{"compound": "CuBaB2O5", "space_group": "C2", "experiment": "static permittivity 7.3 (ceramic, microwave frequency)", "method": "r2SCAN+D3, with HSE06's ε∞", "static k value": 7}
{"compound": "Mg2Si", "space_group": "Fm-3m", "experiment": "volume 21.34 Å³/atom (diffraction)", "method": "MACE-MPA-0 (a learned potential that was trained on PBE), at its own relaxed structure and not DFT's", "atomic volume [Å^3/atom]": 21}
{"compound": "Ga3Ce3Ge2O10S3", "space_group": "P-62c", "method": "AM05", "atomic volume [Å^3/atom]": 15}
{"compound": "CsCl-type TmCd", "space_group": "Pm-3m", "method": "revPBE+D3", "formation energy from the elements [eV/atom]": -0.3}